| formula | symmetry | case | functional | remark | result | experiment |
|---|---|---|---|---|---|---|
| Cd2 Mg2 Te5 Zn1 | No. 160 | shear strain of +2.25% between the [0001] and [1-100] directions | PET-OMat-S (machine-learned potential) | - | energy relative to the unstrained structure 0.529 meV/atom; shear stress component 0.240 GPa | - |
| Cl1 H1 Na2 O1 | No. 11 | - | SevenNet-0 (machine-learned potential) | - | K0 24 GPa | - |
| Al1 Cu1 Ni1 Ti1 | No. 216 | pressure: 8 GPa | PBEsol | - | mean atomic volume 12.2 Å^3/atom | - |
| Pt1 Rh3 | No. 221 | - | HISS | - | DOS within ~0.2 eV of EF 0.866 states/eV per atom; average vF 6.004 10⁵ m/s | - |
| Bi1 Cs1 F6 K2 | No. 146 | pressure: 1.5 GPa | HSE06 | - | mean atomic volume 21.1 Å^3/atom | - |
| C4 Si3 Ti1 | No. 25 | biaxial ε∥ = +1%, (001) plane | r²SCAN+D3(BJ)-ATM | without LO-TO splitting | highest optical phonon frequency at Γ 846 1/cm | - |
| Ag4 As3 Ba2 Sb1 Sr2 | No. 8 | - | HSE06 | - | enthalpy of formation -0.90 eV/atom | - |
| LaVO4 (lanthanum orthovanadate) | No. 50 | - | r2SCAN | - | K0 131 GPa | LaVO4 (P21/c): bulk modulus = 106 GPa (equation of state) |
| Ru (ruthenium metal) | No. 223 | - | HSE12 | - | frequency of the lowest Γ-point optical mode (negative values denote imaginary frequencies) 70.51 1/cm | - |
| CaAuAs | P-6m2 | +1.5% uniaxial strain along [1-100] | optPBE-vdW | - | mean atomic volume 23.6 Å^3/atom | - |
| Al2 Cd1 Se1 Te3 | No. 1 | [010] axis strained uniaxially by +3% | HSE06 | - | theoretical electronic band gap 2.38 eV | - |
| Cu2 Ir1 Ti1 | No. 25 | - | r2SCAN | - | mean atomic volume 13.4 Å^3/atom | - |
| Cr1 Hf2 N1 | No. 71 | - | PET-OMat-S (machine-learned potential) | - | K0 148 GPa | - |
| Ag1 Al3 Ti2 | No. 65 | biaxial ε∥ = +1.5%, (010) plane | PET-OMat-S (machine-learned potential) | - | energy relative to the unstrained structure 4.139 meV/atom; direction-averaged in-plane stress σip (positive for tension) 2.503 GPa | - |
| Nb2 V3 Zn1 | No. 38 | - | PBEsol | - | mean atomic volume 14.6 Å^3/atom | - |
| Rb5BrI4 | I4/mmm | - | r2SCAN | - | theoretical Eg (direct) 4.392 eV | - |